Q: What does r²SCAN+rVV10 give for Li$_{2}$O$_{4}$Te (#14)?
A: The enthalpy of formation is -1.70 eV atom⁻¹.

Q: What does DFT-r2SCAN give for Ag$_{2}$O$_{3}$S (#14)?
A: The enthalpy of formation is -0.80 eV atom⁻¹.
As measured, Ag2O3S (P21/c) has a formation enthalpy of -117.3 kcal/mol (298 K).

Task: estimate the HSE06+D3 result for BrH$_{2}$O$_{2}$Sm (#11).
Answer: enthalpy of formation -2.17 eV atom⁻¹

Q: What does DFT-r2SCAN give for NbO$_{4}$Sn (#8)?
A: The enthalpy of formation is -2.31 eV atom⁻¹.

Task: estimate the DFT-HSE06 result for B$_{2}$Cd$_{2}$O$_{5}$ (#2).
Answer: enthalpy of formation -1.94 eV atom⁻¹

Q: What does r²SCAN+U give for Ba$_{2}$FeO$_{5}$Tl (#15)?
A: The enthalpy of formation is -2.12 eV atom⁻¹.

Q: What does DFT-r2SCAN give for BaNi$_{5}$Sb$_{3}$ (#63)?
A: The enthalpy of formation is -0.38 eV atom⁻¹.

Q: What does DFT-r2SCAN give for Al$_{3}$RuSc$_{4}$ (#229)?
A: The enthalpy of formation is -0.53 eV atom⁻¹.

Task: estimate the DFT-r2SCAN result for fcc Ir (#225).
Answer: enthalpy of formation 0.00 eV atom⁻¹

Task: estimate the r²SCAN+rVV10 result for cubic KClO4 (F-43m).
Answer: enthalpy of formation -0.73 eV atom⁻¹
In the lab, KClO4 (Pnma) shows a formation enthalpy of -432.8 kJ/mol (298.15 K, evaluated thermochemical table).

Q: What does r²SCANh give for AlGeO$_{3}$ (#162)?
A: The enthalpy of formation is -2.48 eV atom⁻¹.

Task: estimate the DFT-r2SCAN result for Ag$_{7}$Rh (#225).
Answer: enthalpy of formation 0.08 eV atom⁻¹

Q: What does DFT-r2SCAN give for GeMgMn (#129)?
A: The enthalpy of formation is -0.31 eV atom⁻¹.

Q: What does r²SCAN+rVV10 give for ZrNbO4 (C2/m)?
A: The enthalpy of formation is -3.25 eV atom⁻¹.

Task: estimate the r²SCAN+rVV10 result for HfRhZn (Cmcm).
Answer: enthalpy of formation -0.74 eV atom⁻¹

Task: estimate the DFT-r2SCAN result for Hf4SbN3 (P63/mmc).
Answer: enthalpy of formation -1.47 eV atom⁻¹

Q: What does DFT-r2SCAN give for NTa$_{3}$Zr$_{3}$ (#227)?
A: The enthalpy of formation is -0.51 eV atom⁻¹.

Q: What does r²SCAN+rVV10 give for Zn5Te4S (Imm2)?
A: The enthalpy of formation is -0.59 eV atom⁻¹.

Task: estimate the DFT-r2SCAN result for CTaV (#156).
Answer: enthalpy of formation -0.58 eV atom⁻¹

Q: What does DFT-r2SCAN give for LaNiAl6 (P4/mmm)?
A: The enthalpy of formation is -0.46 eV atom⁻¹.

Task: estimate the PBE0 result for ordered Ba$_{0.75}$Ca$_{0.25}$O (#38).
Answer: enthalpy of formation -2.60 eV atom⁻¹

Q: What does DFT-r2SCAN give for wurtzite GaSb (P63mc)?
A: The enthalpy of formation is -0.22 eV atom⁻¹.
In the lab, GaSb (F-43m) shows a formation enthalpy of -41.9 kJ/mol, or -0.217 eV per atom.

Q: What does DFT-r2SCAN give for Ni6Rh7 (R-3m)?
A: The enthalpy of formation is 0.39 eV atom⁻¹.

Q: What does DFT-r2SCAN give for B$_{2}$Mo$_{2}$Ni (#71)?
A: The enthalpy of formation is -0.50 eV atom⁻¹.

Q: What does DFT-r2SCAN give for CoTc$_{8}$ (#139)?
A: The enthalpy of formation is 0.09 eV atom⁻¹.

Q: What does DFT-r2SCAN give for Fe4Ni5Zn (P4/mmm)?
A: The enthalpy of formation is -0.12 eV atom⁻¹.

Q: What does DFT-r2SCAN give for In$_{7}$Y (#225)?
A: The enthalpy of formation is -0.22 eV atom⁻¹.

Q: What does r²SCAN+rVV10 give for Ba$_{3}$Sb$_{4}$Zn$_{2}$ (#12)?
A: The enthalpy of formation is -0.93 eV atom⁻¹.

Q: What does optB86b-vdW give for AlBa (#166)?
A: The enthalpy of formation is -0.22 eV atom⁻¹.

Q: What does DFT-HSE06 give for AgCu$_{2}$SbTe$_{4}$ (#121)?
A: The enthalpy of formation is -0.15 eV atom⁻¹.

Task: estimate the DFT-r2SCAN result for Fe$_{2}$SiV (#225).
Answer: enthalpy of formation -0.36 eV atom⁻¹

Task: estimate the DFT-r2SCAN result for AlMoZr (#38).
Answer: enthalpy of formation -0.37 eV atom⁻¹